Calculated properties

| crystal | symmetry | system | method | remark | result | lab value |
|---|---|---|---|---|---|---|
| TaWCo₃Cu | R3m | - | LDA | - | atomic volume 12 Å³/atom | - |
| ZrW₂VSi₄ | Pm | - | PBEsol | - | atomic volume 14 Å³/atom | - |
| Li₂ScYS₄ | C2/m | fixed Li₂ScBiS₄ cell | GW (G₀W₀@PBE) | - | calculated direct gap E_g,dir 3.501 eV | - |
| ordered Ta₀.₅Nb₀.₅Co₃ | P4/mmm | - | PET-OMat-S (machine-learned potential) | - | bulk modulus 212 GPa | - |
| WMoN2 | P-6m2 | - | LDA | - | DOS within ~0.4 eV of E_F 0.364 states/eV per atom; energy difference ΔE with respect to the P3m1 arrangement having 12% dissimilar-atom pairs 0.249 meV per atom | - |
| Fe5Ir7B3 | Pmma | - | PBE | - | largest on-site spin moment 2.970 Bohr magnetons | - |
| ScTl3C3 | P63/mmc | - | PET-OMat-S (machine-learned potential) | - | bulk modulus 83 GPa | - |
| ordered Ga₀.₅Al₀.₅As | P3m1 | - | HSE06@PBE | - | calculated band-gap energy 1.6 eV | - |
| Pt2Si3 | P63/mmc | -1% uniaxial strain along [1-100] | PBE | - | DOS within ~0.2 eV of E_F 0.307 states/eV per atom; E_strain 0.454 meV per atom; σ (uniaxial, tension positive) -0.922 GPa | - |
| ordered Ga₀.₂Sc₀.₈N | I4/m | - | PBEsol | - | bulk modulus 212 GPa | - |
| Cs₄ZrSnI₁₂ | R-3m | +2.25% equibiaxial strain in (11-20) | PBE | - | atomic volume 50 Å³/atom | - |
| AgPbAlAs₂ | Pmmm | - | PET-OMat-S (machine-learned potential) | - | G_H 5.78 GPa; polycrystalline Young's modulus (Hill) 16.58 GPa | - |
| MnCoPd₃Ni₃ | P-4m2 | under uniaxial strain of +2% in the [001] direction | PBEsol | - | calculated band-gap energy 0.0 eV | - |
| zinc-blende SiGe | F-43m | - | r2SCAN | - | lattice parameter a 5.558 Å; density 3.895 g/cc; avg. NN distance r_NN 2.407 Å; shortest distance between silicon and a neighbouring atom 2.407 Å | - |
| LiAg₂Cd | Fm-3m | - | r2SCAN | - | atomic volume 17 Å³/atom | - |
| RbCrMo₂O₈ | P-3 | - | PBE+U | - | magnetic moment per atom 0.2 μB/atom | - |
| MgFeGe | P-62m | - | SevenNet-0 (machine-learned potential) | - | E_form -0.2 eV per atom | - |
| Sb2Se3 | C2/m | - | PET-OMat-S+D3(BJ) (machine-learned potential) | - | atomic volume 27 Å³/atom | Sb2Se3 (Pnma): volume = 26.92 Å³/atom (diffraction) |
| MgZn3O4 | P3m1 | -1% biaxial strain in the (0001) plane | PET-OMat-S+D3(BJ) (machine-learned potential) | - | atomic volume 12 Å³/atom | - |
| CsCl-type LiPd | Pm-3m | - | PBE | - | density 7.038 g/cc; avg. NN distance r_NN 2.590 Å; lattice parameter a 2.991 Å; mean Pd-site bond distance (CN = 8) 2.590 Å | a = 2.986 Å (diffraction) |
| HgMg₃S₂Se₂ | P3m1 | -2% equibiaxial strain in (11-20) | PBEsol | - | atomic volume 25 Å³/atom | - |
| YSc₂InN₄ | P1 | - | LDA | - | E_form -1.9 eV per atom | - |
| MnCd₃ | P4/mmm | - | PET-OMat-S (machine-learned potential) | doubtful: it relaxed to a cell whose proportions differ from the given one's by over 8% | elastic stiffness coefficient c44 53.39 GPa; largest normal-mode wavenumber at the simulation cell's Brillouin-zone center 166.8 cm-1; Voigt-Reuss-Hill Poisson ratio ν_VRH 0.257 | - |
| Ru₃Pt | Imm2 | +2.25% equibiaxial strain in (001) | PET-OMAD-S (machine-learned potential) | - | atomic volume 14 Å³/atom | - |